Simulation summary

r²SCAN predicts that CaMgLaAg (P4mm) has an a of 3.806 Å, a length of lattice vector c of 7.947 Å, a density of 4.487 g/cm³ and a mean distance to the closest neighbouring atom of 3.286 Å. r²SCAN gives NbAs₂ (C2/m) (+1% (001) biaxial strain) an a of 9.467 Å, a unit-cell edge length b of 3.452 Å, a length of lattice vector c of 7.831 Å, a density of 7.270 g/cm³, a mean distance to the closest neighbouring atom of 2.623 Å and a shortest center-to-vertex distance in the As coordination polyhedron of 2.461 Å. Experiment gives NbAs2 (C2/m) a = 9.356, b = 3.383, c = 7.797 Å (powder X-ray diffraction, on the paper's own axes). Experiment gives unstrained NbAs2 (monoclinic, C2/m) a density of 7.41 g/cm³.